Calculated properties

When InAlSe2 (space group I4/mcm) is calculated with optB86b-vdW, the atomic volume is 25.4 A^3/atom.

When Bi2 Hf1 Mn1 S6 (space group C2/m) is calculated with r2SCAN+rVV10, the atomic volume is 22.9 A^3/atom.

We ran r2SCAN+rVV10 on Ge1 Nb1 O5 Sb1 (space group P1) and found that its atomic volume is 13.1 A^3/atom.

We ran r2SCAN+rVV10 on O5 Ru1 W1 (space group P21/c) and found that its atomic volume is 11.0 A^3/atom.

We ran r2SCAN+rVV10 on Cu4 Hg1 Si2 Te7 (space group C2) and found that its atomic volume is 26.7 A^3/atom.

We ran r2SCAN on B1 Pa1 Ru3 (space group Pm-3m) and found that its atomic volume is 14.6 A^3/atom.

We ran r2SCAN+rVV10 on Ir1 Se6 Sn1 Te1 (space group R-3) and found that its atomic volume is 24.7 A^3/atom.

When Li2 Mn1 Nb2 O5 (space group R3m) is calculated with HSE06, the atomic volume is 9.9 A^3/atom.

We ran r2SCAN on Ag5 F12 H2 (space group C2/m) and found that its atomic volume is 12.9 A^3/atom.

When Ni2 O5 Sc2 (space group C2) is calculated with r2SCAN+U, the atomic volume is 10.9 A^3/atom.

When Ca4 Ni1 O5 (space group P-3m1) is calculated with r2SCAN+U, the atomic volume is 12.7 A^3/atom.

When La2Tc3O9 (space group C2/c) is calculated with HSE06, the atomic volume is 13.0 A^3/atom.

We ran r2SCAN+U on Er2Mn2O7 pyrochlore and found that its atomic volume is 10.8 A^3/atom. Measurements on it find a volume of 10.94 Å³/atom (diffraction).

We ran r2SCAN+rVV10 on Ca1 Mg3 Te4 (space group R-3m) and found that its atomic volume is 27.4 A^3/atom.

When Au1 Co1 Pd6 S4 Se4 (space group P-4) is calculated with PBEsol, the atomic volume is 18.0 A^3/atom.

When Ba1 Sb1 Te4 Zn1 (space group Pnnm) is calculated with r2SCAN, the atomic volume is 38.7 A^3/atom.

We ran r2SCAN+U+rVV10 on NiSn2O5 (space group P21/c) and found that its atomic volume is 11.3 A^3/atom.

When F8 Se1 Si1 (space group P-3) is calculated with r2SCAN+rVV10, the atomic volume is 13.7 A^3/atom.

When TaFe3 (space group I-42d) is calculated with r2SCAN, the atomic volume is 13.1 A^3/atom.

We ran PBEsol on Co9 Ni3 Sc1 Sn9 Zr8 (space group P31m) and found that its atomic volume is 17.0 A^3/atom.

When KScO2 (space group I-42d) is calculated with r2SCAN, the atomic volume is 17.7 A^3/atom.

We ran r2SCAN on Ga3 Sn1 V1 (space group R-3m) and found that its atomic volume is 20.0 A^3/atom.

We ran r2SCAN on spinel MgIn2S4 and found that its atomic volume is 22.5 A^3/atom. As measured, it has a volume of 21.80 Å³/atom (diffraction).

When Mg1 Mo2 Se7 (space group P21) is calculated with r2SCAN+rVV10, the atomic volume is 23.4 A^3/atom.